Calculated properties

We ran DFT (PBEsol) on GdAgGe (P63/mmc) and found that its volume is 21.0 Å³ per atom. Experiment gives GdAgGe (P-62m) a volume of 20.92 Å³/atom (diffraction).